PBEsol run on rhombohedral ScZnInO4 [R3m], neutral vacancy on the O sublattice (VO) (next to 1 Sc and 3 Zn), cell size N_atoms = 28 finished: average outward displacement of the defect's nearest neighbors = -0.064 Å, maximum host-atom displacement = 0.174 Å
PBE+D3 run on orthorhombic AuCuSn2 (100) [Pnnm], 10.5-Å-thick slab finished: surface energy σ = 1.27 J/m²
r2SCAN run on Mo4GaS8 [F-43m], W substituting for Mo, 1 in 8 (remark: doubtful) finished: density of states N(E) averaged over approximately EF ± 0.4 eV = 0.336 states/eV per atom, spin polarisation of the electronic states near the Fermi level = -40.96 %
MACE-MPA-0 (machine-learned potential) run on trigonal MgZn5O6 [P-3m1] finished: G_Hill = 69.29 GPa, polycrystalline Young's modulus (Hill) = 183.7 GPa, elastic stiffness c11 = 285.6 GPa, elastic stiffness c12 = 127.7 GPa, elastic stiffness c13 = 113.2 GPa, elastic stiffness c33 = 299.6 GPa
r2SCAN run on monoclinic HfZrGe2O8 [C2], neutral vacancy on the Ge sublattice (VGe) (site 2 of 2), cell size N_atoms = 24 finished: net μ_spin per cell = 4 Bohr magnetons, maximum site-projected spin moment = 0.692 Bohr magnetons
PBE run on monoclinic Ga5P2AsSb2 [Cm], neutral vacancy on the P sublattice (VP) (site 1 of 2), 30-site supercell, all Δμ = 0 relative to the elemental phases (remark: doubtful: it includes the strain energy of another functional's geometry) finished: formation energy = 2.43 eV
AM05 run on α-AlH3 (11-20), 11.2-Å-thick slab finished: calculated minimum direct band gap = 1.844 eV; vs measured: bulk AlH3 (R-3c): optical gap = 3.72 eV (powder, UV-vis diffuse reflectance absorption edge)
PBE run on cubic GaN, neutral vacancy on the N sublattice (VN), 32-site supercell, μ_N at the N-rich limit finished: formation energy = 3.56 eV
SevenNet-l3i5 (machine-learned potential) run on KBiO3 [R-3c] finished: V/N = 15.5 A^3/atom
rev-vdW-DF2 run on trigonal NbWS2Se2 [P3m1], Mo substituting for W (MoW), 1 of 4 replaced finished: lattice constant a = 3.310 Å, unit-cell edge length c = 12.56 Å, average distance from the dopant site to its 6 nearest neighbors = 2.496 Å, change in average atomic volume = -0.028 %
PBE run on In4GaAs4Sb [Cm], neutral Ga-on-In antisite (site 1 of 4), 30-atom cell, from the pure elements (remark: doubtful: it includes the strain energy of another functional's geometry) finished: formation energy = -0.31 eV
r2SCAN run on TaNbRu2 [P4/mmm], (110) surface, 6.5 Å film finished: calculated energy band gap = 0.00 eV